When Al1 Ba2 Ga3 O8 (P1) is calculated with DD-RSH-CAM, the calculated E_g is 7.05 eV.
We ran GGA-PBEsol on Al1 Ga1 In2 P4 (P3m1) (6 GPa) (remark: without LO-TO splitting) and found that its ω_max(Γ) is 468 cm-1.
When HfCoGe2 (P4/nmm) (+4.5% biaxial strain in the (110) plane) is calculated with r2SCAN meta-GGA, the softest optical mode frequency at q = 0 (negative if unstable) is 77.97 cm-1.
When Al7 Ca2 Cd1 (P4mm) is calculated with r2SCAN meta-GGA, the ab-plane electron-phonon resistivity at room temperature is 15.58 micro-ohm cm, the ρ_ph(300 K) along c is 133.1 micro-ohm cm, the total EPC strength λ is 0.335 and the electron MFP at room temperature is 11.86 nm.
When LuPd2Sn (Fm-3m) is calculated with r2SCAN meta-GGA, the average DOS within approximately ±0.2 eV of the Fermi level is 0.409 states/eV per atom, the mean Fermi speed is 6.132 10⁵ m/s, the direction-averaged ω_p is 4.903 eV and the product of resistivity and electron mean free path, averaged over directions is 13.74 10⁻¹⁶ Ω m².
We ran GGA-PBEsol on Al1 In1 Se2 (C2/c) and found that its E_form is -0.64 eV per atom.
When Ag1 S3 Sc1 Sn1 (Cmc2_1) is calculated with GGA-PBEsol, the orientationally averaged electronic relative permittivity ε_r,∞ is 12.42 and the direction-averaged n(0) is 3.524.
We ran r2SCAN meta-GGA on Pd1 Pt1 Zr2 (Cmmm) and found that its theoretical density is 10.89 g/cm³, its avg. NN distance r_NN is 2.903 angstrom, its unit cell dimension a is 5.922 angstrom, its b lattice parameter is 7.190 angstrom, its c-axis length is 3.466 angstrom and its average Zr-site bond length (12 nearest neighbors) is 3.006 angstrom.
When Cd3 Hg1 Te4 (R3m) (0.5 GPa) is calculated with GGA-PBEsol, the calculated E_g^dir is 0.160 eV. Experimentally, Cd0.75Hg0.25Te (alloy, F-43m) has an optical gap of 1.15 eV (film, electrodeposited as x = 0.72, annealed at 300 C with Hg loss, optical absorption).
When Al1 In1 Sc1 Ti1 (I4/mmm) (in the unit cell of ZrScInAl) is calculated with DFT-LDA, the average DOS within approximately ±0.2 eV of the Fermi level is 1.149 states/eV per atom, the spin polarization around the Fermi energy is -2.45 % and the largest atomic spin magnetic moment is 0.414 μB.
When O8 P2 Sr1 Ta1 (C2/m) (under biaxial strain of -2% in the (001) plane) is calculated with DFT-LDA, the average DOS within approximately ±0.4 eV of the Fermi level is 0.414 states/eV per atom.
When Ni1 Pd4 (I4/mmm) is calculated with MACE-MPA-0 (machine-learned potential), the V/N is 14.6 Å3/atom.
We ran DFT-LDA on BeCu2SnTe4 (I-42m) (remark: doubtful: it includes the strain energy of another functional's geometry) and found that its E_form is -0.14 eV per atom.
We ran GGA-PBEsol on TaNbAu (P4/nmm) and found that its V/N is 17.3 Å3/atom.
When Hf2 O2 Pb1 S4 Sr1 (Imm2) is calculated with GGA-PBEsol (remark: doubtful), the m_e* is 0.34 m₀.
We ran r2SCAN meta-GGA on Cu2 S3 Sn1 (Cmc2_1) and found that its theoretical density is 4.733 g/cm³, its avg. NN distance r_NN is 2.314 angstrom, its unit cell dimension a is 11.44 angstrom, its b lattice parameter is 6.618 angstrom, its c-axis length is 6.338 angstrom and its mean separation ⟨d⟩ between tin and its 4 closest neighbors is 2.459 angstrom. In the lab, Cu2 S3 Sn1 (Cmc21) shows a = 11.457, b = 6.627, c = 6.322 Å (laboratory powder XRD, on the paper's own axes). In the lab, Cu2 S3 Sn1 (ZnS type, F-43m) shows a density of 4.74 g/cm³ (directly measured, not X-ray).
We ran r2SCAN meta-GGA on tetragonal CaWO4 (applied [001]–[110] shear of +0.75%) and found that its avg. NN distance r_NN is 1.896 angstrom, its minimum first-shell distance around Ca is 2.429 angstrom and its longest Ca–X distance (X = first-shell neighbor) is 2.476 angstrom.
When SiC (P3m1) (-3% uniaxial strain along [11-20]) is calculated with GGA-PBEsol, the calculated E_g^dir is 2.559 eV. Experiment gives unstrained SiC (3C, F-43m) a smallest direct gap of 6.0 eV (298 K).
When Cd1 Te5 Zn4 (R3m) is calculated with PBEsol+D3, the E_form is -0.21 eV per atom.
We ran PET-OMAD-S (machine-learned potential) on Lu2 N3 Zr1 (P-3m1) and found that its elastic stiffness constant C44 is 162.1 GPa, its Poisson's ratio (Voigt–Reuss–Hill average) is 0.210, its polycrystalline longitudinal sound velocity is 6.230 km s⁻¹, its isotropic aggregate V_S is 3.776 km s⁻¹ and its Debye temperature (elastic) is 538.0 K.
When Mo3S3Se2Te (P3m1) (+0.8% uniaxial strain along [1-100]) is calculated with r²SCAN+D3(BJ) (remark: without LO-TO splitting), the ω_max(Γ) is 452 cm-1.
We ran GGA-PBEsol on Cd1 Cu2 S1 Se1 Sn1 Te2 (Cm) and found that its softest optical mode frequency at q = 0 (negative if unstable) is 43.79 cm-1.
When Ga1 La3 Zn2 (P4/mmm) (+1.5% biaxial strain parallel to (100), zero out-of-plane strain) is calculated with HSE06 hybrid DFT (remark: without LO-TO splitting), the ω_max(Γ) is 114 cm-1.
When gamma′-Ni3Al (Pm-3m) (under biaxial strain of +0.8% in the (001) plane) is calculated with r²SCAN+rVV10, the V/N is 10.9 Å3/atom.
When Ag2AlAsS4 (P1) (+1.6% biaxial strain in the (001) plane) is calculated with HISS (remark: doubtful: the cells may differ in a second way, such as a distortion that only some of them made, so their differences needn't come from the stated change), the calculated E_g is 3.03 eV.
When Ag1 Br1 Ca1 I5 (P1) is calculated with HSE12s, the average DOS within approximately ±0.2 eV of the Fermi level is 0.346 states/eV per atom.
When Al3 Co4 Sn1 (P4/mmm) (in the unit cell of Co4Al3Ge) is calculated with MACE-MPA-0 (machine-learned potential), the softest optical mode frequency at q = 0 (negative if unstable) is 111.1 cm-1.
When Mg1 Se2 Zn1 (Pmn2_1) is calculated with MS1 (remark: doubtful: it relaxed to a cell whose proportions differ from the given one's by over 8%), the E_form is -0.98 eV per atom.
We ran DFT-LDA on MnAu5 (Cmmm) and found that its average DOS within approximately ±0.2 eV of the Fermi level is 0.410 states/eV per atom, its spin polarization around the Fermi energy is -29.22 % and its largest atomic spin magnetic moment is 3.911 μB.
We ran GGA-PBEsol on CaGa2Si2 (P-3m1) (on the lattice of LaGa2Si2) and found that its ρ × λ parallel to the c axis is 27.58 10⁻¹⁶ Ω m².
When Rh2 Sn2 Sr1 (I4/mmm) is calculated with PET-OMAD-S (machine-learned potential) (remark: without LO-TO splitting), the ω_max(Γ) is 227 cm-1.
When As1 F1 O1 (Cc) is calculated with rVV10, the b lattice parameter is 9.532 angstrom, the c-axis length is 4.561 angstrom and the theoretical density is 3.722 g/cm³.